Simulation summary

HSE06 gives scheelite-type calcium molybdate in #88 (+3% [110] uniaxial strain, lateral dimensions fixed) a calculated electronic band gap of 5.05 eV. In experiments on unstrained CaMoO4 (tetragonal scheelite, I41/a), the band gap is 4.5 eV (single crystal, optical absorption). HISS predicts that Fe3Zn in Pm-3m has a calculated electronic band gap of 0.00 eV. HSEsol gives LaAgCdP2 in #156 (lattice fixed to that of LaAgCdAs2) a calculated electronic band gap of 1.24 eV. TASK gives TlGeGaF6 in #143 a calculated electronic band gap of 6.27 eV.